Ni₃Ag₃Sn₂ (Pmm2) | r2SCAN meta-GGA | density of states within about 0.2 eV of the Fermi energy 0.555 states/eV per atom
La₃Pd₃As₄ (I4̄3d) | MACE-MPA-0 (machine-learned potential) | longitudinal acoustic velocity (polycrystalline average) 3.465 km s⁻¹ | shear sound speed (polycrystalline) 1.452 km s⁻¹ | θD^el 172.3 K
GeSb₂Se₄ (R3m) | HSEsol (remark: doubtful: the step to a band edge, which was taken from another method's bands, may not hold here) | theoretical smallest direct gap 0.156 eV
InSbS₄ (Cmmm), fixed InSbSe₄ cell | DFT (PBE) | theoretical bandgap 0.00 eV
ordered W₀.₅Mo₀.₅S₂ (P6̄m2) | GW (G0W0@LDA) | theoretical bandgap 1.16 eV; vs lab value: W0.5Mo0.5S2 (alloy, P63/mmc): band gap = 1.4 eV (photoluminescence at ambient conditions)
rocksalt ZnO | GLLB-SC | theoretical bandgap 2.01 eV; vs lab value: ZnO (wurtzite, P63mc): band gap = 3.37 eV (bulk)
InGa₃Al₂P₆ (P4̄m2) | GFN1-xTB (tight binding) | bulk modulus 72 GPa
ReSSe (P3m1) | PBE+D3(BJ) | theoretical density 9.186 g/cm^3 | mean NN distance 2.449 Å | lattice parameter a 3.158 Å | c-axis lattice parameter 24.89 Å | Re-site bond length averaged over the 6 nearest neighbours 2.469 Å
TiO₂ (P3₂21), +1.5% biaxial strain parallel to (0001) | PET-OMat-S+D3(BJ) (machine-learned potential) | mean atomic volume 17.9 Å^3/atom; vs lab value: unstrained TiO2 (P42/mnm): volume = 10.41 Å³/atom (diffraction)
SrPbAsBr (Pmm2) | r2SCAN+rVV10 | directional harmonic mean hole mass ⟨1/mh*⟩⁻¹ 0.849 mₑ
AgWP₂Se₆ (C2) | rev-vdW-DF2 | density of states within about 0.2 eV of the Fermi energy 0.531 states/eV per atom
Cd3TeO6 (P21/c) | DFT (PBEsol) | CBM effective mass 0.17 mₑ
CuZn₂O₃ (I4̄m2) | MACE-MPA-0 (machine-learned potential) | single-crystal elastic constant C44 45.27 GPa | VRH Poisson's ratio 0.400 | longitudinal acoustic velocity (polycrystalline average) 5.312 km s⁻¹ | shear sound speed (polycrystalline) 2.170 km s⁻¹ | θD^el 316.9 K
NaAlTe2 (I4/mcm) | DFT (PBEsol) | formation energy per atom -0.65 eV atom⁻¹
CrMn₃Ge₄ (R3), -3.6% strain along the [0001] axis, no transverse cell relaxation | DFT (PBEsol) | density of states within about 0.2 eV of the Fermi energy 0.769 states/eV per atom | spin polarization ratio near the Fermi energy 6.02 % | largest on-site spin moment 1.804 μB
Bi₂S₃, atomically thin sheet, fixed Bi₂Se₃ cell | r2SCAN meta-GGA | ionisation energy 6.75 eV
SmPdGa3 (I-4m2) | DFT (PBE) | formation energy per atom -0.62 eV atom⁻¹
ZrTiSiGe (Pm) | DFT (PBE) | density of states within about 0.2 eV of the Fermi energy 0.267 states/eV per atom
ordered Ga₁.₅Al₀.₅NP (Cmm2), +1.2% biaxial strain parallel to (001) | DFT (PBEsol) | lowest zone-center optical phonon frequency (negative if imaginary) 123.3 cm^-1
trigonal FePO₄, -1.5% biaxial strain in (112̄0), no Poisson relaxation | PET-OMat-S (machine-learned potential) (remark: not the ground state) | elastic strain energy 1.264 meV/atom | mean in-plane stress (negative in compression) -0.923 GPa
GaTaC2 (R3m) | DFT (PBE) | CBM effective mass 0.45 mₑ
cubic perovskite PbHfO₃ | revTPSS | VRH shear modulus G 92.19 GPa | E_Hill 235.9 GPa | single-crystal elastic constant C11 354.2 GPa | single-crystal elastic constant C12 90.68 GPa | single-crystal elastic constant C44 72.34 GPa
antiperovskite Sc₃BIn | PET-OMAD-S (machine-learned potential) | bulk modulus 75 GPa
wurtzite AlN (P6₃mc), +0.5% biaxial strain parallel to (0001) | DFT (PBEsol) | lowest zone-center optical phonon frequency (negative if imaginary) 237.6 cm^-1 | direction-averaged optical dielectric constant 4.576; vs lab value: unstrained AlN (P63mc): electronic permittivity = 4.6